Computed values

TM gives WB2 (Pmmn) an E_form of -0.4 eV atom⁻¹.

HSE06 hybrid DFT gives Ga3Zr4Si5 (No. 8) an E_form of -0.6 eV atom⁻¹.

As measured, RbCN (Fm-3m) has a formation enthalpy of -117 kJ/mol (298.15 K). r2SCAN meta-GGA gives RbCN (No. 59) an E_form of -0.4 eV atom⁻¹.

MS0 gives Ca6Se3S2 (No. 12) an E_form of -2.0 eV atom⁻¹.

DFT-LDA gives PdNiGe (P4/nmm) an E_form of -0.5 eV atom⁻¹.

DFT (PBEsol) predicts that Ag2LaSrAs2 (No. 164) has an E_form of -0.8 eV atom⁻¹.

SevenNet-0+D3(BJ) (machine-learned potential) predicts that In2Na2S3Te (No. 5) (remark: doubtful: it relaxed to a cell whose proportions differ from the given one's by over 8%) has an E_form of -0.8 eV atom⁻¹.

PET-OMat-S (machine-learned potential) gives AuIrSc4 (No. 123) an E_form of -0.6 eV atom⁻¹.

r2SCAN meta-GGA predicts that PtCo2Cu3 (P-6m2) has an E_form of 0.1 eV atom⁻¹.

DFT (PBEsol) gives KICl2 (P63/mmc) an E_form of -1.2 eV atom⁻¹.

DFT (PBEsol) predicts that HfV3Pt4 (I4mm) has an E_form of -0.5 eV atom⁻¹.

PET-OMAD-S (machine-learned potential) gives Sn2SrS3 (No. 139) an E_form of -1.0 eV atom⁻¹.

SevenNet-l3i5 (machine-learned potential) gives MgAgSr2 (No. 38) an E_form of -0.2 eV atom⁻¹.

rSCAN gives WTi2Si6 (No. 21) (remark: doubtful: it includes the strain energy of another functional's geometry) an E_form of -0.5 eV atom⁻¹.

PET-MAD-S 1.6+D3(BJ) (machine-learned potential) predicts that Cs2SN2 (No. 166) has an E_form of -0.8 eV atom⁻¹.

r2SCAN meta-GGA predicts that ZnIr2Zr (No. 123) has an E_form of -0.7 eV atom⁻¹.

DFT (PBEsol) gives AuAgK2Te2 (No. 187) an E_form of -0.6 eV atom⁻¹.

DFT-LDA gives Ni2Zr2Y (No. 139) (remark: doubtful: it includes the strain energy of another functional's geometry) an E_form of -0.2 eV atom⁻¹.

PET-OMAD-S (machine-learned potential) gives SrLi2Na2P2 (No. 166) an E_form of -0.7 eV atom⁻¹.

As measured, Pd3Ta (I4/mmm) has a formation enthalpy of -144.4 kJ/mol (direct synthesis calorimetry at 1473 K). SevenNet-0 (machine-learned potential) gives Pd3Ta (No. 194) an E_form of -0.5 eV atom⁻¹.

r2SCAN meta-GGA gives Mg2PAt (No. 122) an E_form of -0.8 eV atom⁻¹.

PET-MAD-S 1.6 (machine-learned potential) gives VAg3Te4 (No. 215) an E_form of -0.2 eV atom⁻¹.

optB88-vdW predicts that MgLi2GeSe3S (No. 1) has an E_form of -1.1 eV atom⁻¹.

r2SCAN meta-GGA predicts that HfZrO4 (Pmn21) has an E_form of -3.7 eV atom⁻¹.

mBEEF gives KB3S5 (No. 1) an E_form of -0.8 eV atom⁻¹.

r2SCAN meta-GGA predicts that ZnHg5S2Te4 (P3m1) has an E_form of -0.2 eV atom⁻¹.

vdW-DF-C09 predicts that Y4SbAs3 (No. 221) has an E_form of -1.5 eV atom⁻¹.

OFR2 predicts that Hg4SSeTe2 (No. 38) has an E_form of -0.2 eV atom⁻¹.

r2SCAN meta-GGA gives Ga5Al3N8 (P3m1) an E_form of -1.0 eV atom⁻¹.

DFT-LDA predicts that Ba3Sc2Cu2O5S2 (I4/mmm) has an E_form of -2.7 eV atom⁻¹.

DFT (PBEsol) gives Ga2MgTe4 (No. 111) an E_form of -0.4 eV atom⁻¹.

rVV10 gives P2Te3 (No. 12) an E_form of 0.1 eV atom⁻¹.